Calculated properties

PBEsol gives Ba2 O6 Ti1 Zr1 [#25] (uniaxial strain ∥ [100]: -0.8%) a calculated min. direct gap of 2.683 eV. HSE06@PBE predicts that CdZnF4 [I41/amd] has a calculated min. direct gap of 5.001 eV. GW (G0W0@PBE) gives S3 Se1 Sn1 Zr1 [#156] (at 6 GPa) a calculated min. direct gap of 1.791 eV. SCAN predicts that KGaSiO4 [P63] has a calculated min. direct gap of 4.690 eV. HSE06 gives Hf1 O5 W1 [#107] a calculated min. direct gap of 2.986 eV. PBE predicts that α-GeTe [R3m] (-2% biaxial strain in the (0001) plane) (remark: doubtful: the gap is so narrow that the bands may be crossed or inverted) has a calculated min. direct gap of 0.365 eV. B3LYP gives Mg2 O6 Sn1 Zr1 [#225] a calculated min. direct gap of 2.690 eV. PBE gives Ag1 Li7 O4 [#166] a calculated min. direct gap of 2.638 eV. RPBE+D3 gives Al2 Ga1 Sb3 [#156] (uniaxial strain ∥ [0001]: -1.2%) a calculated min. direct gap of 0.387 eV. GW (G0W0@PBE) gives 4H-SnS2 [P63mc] (+1.6% biaxial strain in the (0001) plane) a calculated min. direct gap of 2.190 eV. Experimentally, unstrained SnS2 (P-3m1) has a smallest direct gap of 2.88 eV (optical measurement). PBE0@PBE gives ordered In0.5Ga0.5P [#156] (at 6 GPa) a calculated min. direct gap of 2.210 eV. Experiment gives In0.5Ga0.5P (alloy, F-43m) at ambient pressure a band gap of 1.9 eV (298 K, direct, random alloy (disordered Ga/In)). HSE06 predicts that Mo1 O9 W2 [#123] has a calculated min. direct gap of 1.509 eV.